DFT results

| formula | space group | case | experiment | functional | remark | result |
|---|---|---|---|---|---|---|
| scheelite-type lutetium orthovanadate | - | Se incorporated on the O sublattice, 6.25% Se | undoped LuVO4 (I41/amd): band gap 3.87 eV (luminescence excitation spectra) | DFT-HSE06 | - | computed widest gap near the Fermi level 2.279 eV; computed gap between filled and empty levels 2.279 eV |
| BaTiO3 (barium titanate) | No. 38 | Ag incorporated on the Ti sublattice, 1 in 8 | undoped BaTiO3 (P4mm): band gap 3.4 eV (bulk) | r2SCAN+D3(BJ)-ATM | - | computed widest gap near the Fermi level 1.874 eV; computed gap between filled and empty levels 0.000 eV |
| Zn4O3S | No. 121 | As incorporated on the S sublattice, 1 in 4 | - | RS-DDH | - | computed widest gap near the Fermi level 0.308 eV; computed gap between filled and empty levels 0.000 eV; net spin moment of the cell 1 μB; largest spin moment on one atom 0.316 μB |
| MgSn3Zn2O6 | No. 25 | - | - | HSE06+D3 | - | computed widest gap near the Fermi level 1.199 eV; computed gap between filled and empty levels 1.199 eV |
| MgCd6ZnSe8 | No. 111 | Sb incorporated on the Se sublattice (next to 3 Cd and 1 Mg), 1 in 16 | - | DFT-HSE06 | doubtful | computed widest gap near the Fermi level 0.574 eV; net spin moment of the cell 1 μB; largest spin moment on one atom 0.347 μB |
| LaHBr2 | No. 194 | neutral La vacancy, 32-atom cell | - | HSE06+D3(BJ) | - | computed widest gap near the Fermi level 2.114 eV; computed gap between filled and empty levels 2.114 eV; net spin moment of the cell 1 μB; largest spin moment on one atom 0.223 μB |
| CuI2O6 | No. 4 | S incorporated on the O sublattice (site 3 of 6), 1 in 24 | - | HISS | - | computed widest gap near the Fermi level 3.766 eV; computed gap between filled and empty levels 3.766 eV; net spin moment of the cell 4 μB; largest spin moment on one atom 0.821 μB |
| Ca4PdO6 | No. 167 | K incorporated on the Ca sublattice (6-fold site), 1 in 16 | - | DFT-HSE06 | - | computed widest gap near the Fermi level 3.433 eV; computed gap between filled and empty levels 0.000 eV |